DFT results

## orthorhombic silicon disulfide
r²SCAN results
volume per atom: 27 Å³ per atom
experiment: volume = 24.65 Å³/atom (diffraction)

## NbMoB [Cmcm], (150) surface
r²SCAN results
surface energy per unit area: 3.2 J/m^2

## ordered Mg₀.₂₅Cd₀.₇₅O [P-43m]
r²SCAN results
calculated band-gap energy: 0.8 eV

## Sc₁₀Sb₃Te₃ [P2₁/m]
r2SCAN+rVV10 results
net magnetization: 0.0 Bohr magnetons per atom